Calculated properties

compound & space group & case & functional & remark & computed band gap [eV] & observed \\
\hline
MgCd$_3$S$_2$Se$_2$ & #65 & [010] axis strained uniaxially by -0.5% & SCAN & doubtful: the gap is so narrow that the bands may be crossed or inverted & 0.1 & - \\
Zn2GePbP4 & I-4 & - & HSE & - & 1.1 & - \\
In$_3$ScS$_6$ & #148 & - & WC & - & 1.0 & - \\
ZnLi$_2$SiS$_4$ & #82 & - & HSE & - & 4.4 & ZnLi2SiS4 (orthorhombic): band gap 3.9 eV \\
TiZrHfO$_6$ & #107 & - & sX-LDA & - & 2.9 & - \\
wurtzite ZnS & - & shear strain of +3.6% between the [1$\bar{1}$00] and [11$\bar{2}$0] directions & HSE & - & 3.3 & unstrained ZnS (2H, P63mc): band gap 3.91 eV (2 K, gap at Gamma) \\
TiNb6In & Amm2 & at 1.5 GPa & GGA-PBEsol & - & 0.0 & - \\
8H-SiC & #186 & shear strain of +1.8% between the [11$\bar{2}$0] and [1$\bar{1}$00] directions & HSE & - & 2.5 & unstrained SiC (8H, P63mc): band gap 2.86 eV (indirect, exciton gap) \\
zircon-type LuVO4 & I41/amd & +1% uniaxial strain along [110] & r²SCAN & - & 3.3 & unstrained LuVO4 (I41/amd): band gap 3.87 eV (luminescence excitation spectra) \\
GaIn$_5$As$_2$Sb$_4$ & #8 & +1% (010) biaxial strain, out-of-plane dimension fixed & HSE & - & 0.0 & - \\
PbSr$_5$S$_6$ & #162 & - & HSE & - & 3.2 & - \\
Hg2Mg5S4Se3 & R3m & - & HSE & - & 1.2 & - \\
Hg$_2$Cd$_2$MgS$_5$ & #160 & - & HSE & - & 1.4 & - \\
MoTaS$_2$Te$_2$ & #160 & - & DFT-LDA & - & 0.0 & - \\
AlGa$_7$As$_2$Sb$_6$ & #6 & under biaxial strain of +0.8% in the (001) plane & WC & - & 0.0 & - \\
SrCl$_2$ & #164 & - & GW (G0W0@PBE) & - & 7.8 & SrCl2 (Fm-3m): band gap 7.5 eV \\